Simulation summary

- CuCo in P-6m2, on the lattice of RhCo: GGA-PBE mean density of states in a window of roughly ±0.2 eV centred on E_F 1.062 states/eV per atom, mean Fermi speed 3.026 10⁵ m/s, spin polarization around the Fermi energy -67.63 %, max. atomic spin moment m_s 1.772 Bohr magnetons, intraband plasma frequency ω_p (isotropic average) 6.215 eV, in-plane Drude plasma frequency 6.449 eV
- SbTaBi2I2 in P-6m2: r2SCAN+rVV10 mean density of states in a window of roughly ±0.2 eV centred on E_F 0.630 states/eV per atom
- Ag2Ga in P-62m: WC (remark: doubtful) mean density of states in a window of roughly ±0.2 eV centred on E_F 0.293 states/eV per atom
- columbium, 9 GPa: WC mean density of states in a window of roughly ±0.2 eV centred on E_F 1.411 states/eV per atom, mean Fermi speed 5.990 10⁵ m/s
- TiMo in Pm-3m: vdW-DF-cx mean density of states in a window of roughly ±0.2 eV centred on E_F 1.697 states/eV per atom, mean Fermi speed 4.206 10⁵ m/s, intraband plasma frequency ω_p (isotropic average) 8.624 eV, orientation-averaged ρλ product 3.658 10⁻¹⁶ Ω m²
- TaSi in P63/mmc, at 1.5 GPa: optB88-vdW mean density of states in a window of roughly ±0.2 eV centred on E_F 0.848 states/eV per atom
- PtPdSn8 in C222, [100] axis strained by +2%, remaining dimensions unchanged: GGA-PBEsol mean density of states in a window of roughly ±0.2 eV centred on E_F 0.344 states/eV per atom, E_strain 2.903 meV per atom, uniaxial stress (tension positive) 2.326 GPa
- SnCdSeTe in Pm, at the lattice parameters of SnGeSeTe: GGA-PBEsol (remark: doubtful) mean density of states in a window of roughly ±0.2 eV centred on E_F 0.222 states/eV per atom, mean Fermi speed 6.253 10⁵ m/s
- LaTiO3 in P3m1: GGA-PBE mean density of states in a window of roughly ±0.2 eV centred on E_F 0.472 states/eV per atom, spin polarization around the Fermi energy 96.78 %, max. atomic spin moment m_s 0.867 Bohr magnetons; vs expt.: LaTiO3 (orthorhombic, Pnma): ordered moment 0.46 μB (for Ti)
- CdCu2 in I4/mmm: r2SCAN meta-GGA mean density of states in a window of roughly ±0.2 eV centred on E_F 0.288 states/eV per atom, mean Fermi speed 11.63 10⁵ m/s
- TiMoN2 in P-3m1, uniaxial [1-100] strain of +1%: GGA-PBE mean density of states in a window of roughly ±0.2 eV centred on E_F 0.307 states/eV per atom, mean Fermi speed 3.486 10⁵ m/s, E_strain 1.319 meV per atom, uniaxial stress (tension positive) 4.344 GPa
- PtCuAl in P3m1, on the lattice of NiCuAl: GGA-PBEsol mean density of states in a window of roughly ±0.2 eV centred on E_F 0.440 states/eV per atom, mean Fermi speed 7.272 10⁵ m/s, intraband plasma frequency ω_p (isotropic average) 7.711 eV, in-plane Drude plasma frequency 7.271 eV, ħω_p,c 8.522 eV, orientation-averaged ρλ product 7.090 10⁻¹⁶ Ω m²
- Ac2ZnSn in Fm-3m: GGA-PBEsol mean density of states in a window of roughly ±0.2 eV centred on E_F 0.866 states/eV per atom, mean Fermi speed 3.786 10⁵ m/s
- Hf5C2N3 in R-3m, +1.2% equibiaxial strain in (0001): LAK mean density of states in a window of roughly ±0.2 eV centred on E_F 0.213 states/eV per atom
- MnCoTe2 in Pmma, -3% biaxial (001) strain at constant perpendicular cell length: GGA-PBEsol mean density of states in a window of roughly ±0.2 eV centred on E_F 0.801 states/eV per atom, spin polarization around the Fermi energy -8.81 %, max. atomic spin moment m_s 2.068 Bohr magnetons, mean in-plane stress σ_∥ (positive = tensile) -6.452 GPa
- rutile-type tellurium(IV) oxide: SCAN (remark: doubtful) mean density of states in a window of roughly ±0.2 eV centred on E_F 0.043 states/eV per atom
- CdPb3TeSe3 in Cm, at the lattice parameters of Pb3GeTeSe3: GGA-PBEsol mean density of states in a window of roughly ±0.2 eV centred on E_F 0.055 states/eV per atom
- RuCoAl2 in P4/mmm, +1% uniaxial strain along [110]: DFT-LDA mean density of states in a window of roughly ±0.2 eV centred on E_F 0.582 states/eV per atom, mean Fermi speed 4.123 10⁵ m/s
- fluorite-type PtSn2 in Fm-3m, -2.4% biaxial (001) strain at constant perpendicular cell length: GGA-PBE mean density of states in a window of roughly ±0.2 eV centred on E_F 0.345 states/eV per atom, mean Fermi speed 8.835 10⁵ m/s, mean in-plane stress σ_∥ (positive = tensile) -5.253 GPa
- HfMnGa2 in Cmmm: AM05 mean density of states in a window of roughly ±0.2 eV centred on E_F 0.620 states/eV per atom, spin polarization around the Fermi energy 3.07 %, max. atomic spin moment m_s 2.544 Bohr magnetons
- TaNbV3Mn in R3m: WC mean density of states in a window of roughly ±0.2 eV centred on E_F 0.502 states/eV per atom
- CoPdSi2 in Pmm2, at the lattice parameters of CoNiSi2: GGA-PBEsol mean density of states in a window of roughly ±0.2 eV centred on E_F 0.377 states/eV per atom, mean Fermi speed 3.985 10⁵ m/s, spin polarization around the Fermi energy -27.09 %, max. atomic spin moment m_s 0.269 Bohr magnetons
- Sn4SiGe5 in Imm2, +3% biaxial strain in the (001) plane: GGA-PBE mean density of states in a window of roughly ±0.2 eV centred on E_F 0.116 states/eV per atom, E_strain 12.47 meV per atom, mean in-plane stress σ_∥ (positive = tensile) 2.259 GPa
- CaZnSn2 in P4/mmm: GGA-PBE mean density of states in a window of roughly ±0.2 eV centred on E_F 0.477 states/eV per atom
- Ir2PdNiGe4 in Pm: GGA-PBEsol mean density of states in a window of roughly ±0.2 eV centred on E_F 0.234 states/eV per atom
- Ta2WMoC4 in Amm2, +3% equibiaxial strain in (010): r2SCAN+SOC mean density of states in a window of roughly ±0.2 eV centred on E_F 0.590 states/eV per atom
- PtReS3Se in P3m1: PBE+D3(BJ) mean density of states in a window of roughly ±0.2 eV centred on E_F 0.884 states/eV per atom
- La2CoTiO6 in Fm-3m: vdW-DF-C09 mean density of states in a window of roughly ±0.2 eV centred on E_F 0.219 states/eV per atom, spin polarization around the Fermi energy 99.01 %, max. atomic spin moment m_s 0.878 Bohr magnetons; vs expt.: La2CoTiO6 (P21/c): ordered moment 2.88 μB (for Co, 1.5 K, neutron powder diffraction)
- Si4Ge3Sn in P3m1: GGA-PBE mean density of states in a window of roughly ±0.2 eV centred on E_F 0.084 states/eV per atom
- face-centered cubic elemental tantalum: GGA-PBE mean density of states in a window of roughly ±0.2 eV centred on E_F 1.231 states/eV per atom, mean Fermi speed 5.507 10⁵ m/s
- Au2PdIn in P4/mmm, -3% equibiaxial strain in (001): GGA-PBEsol mean density of states in a window of roughly ±0.2 eV centred on E_F 0.415 states/eV per atom, mean Fermi speed 7.206 10⁵ m/s, E_strain 7.173 meV per atom, mean in-plane stress σ_∥ (positive = tensile) -2.860 GPa
- Ru2NbN3 in P-3m1: GGA-PBE (remark: doubtful) mean density of states in a window of roughly ±0.2 eV centred on E_F 0.312 states/eV per atom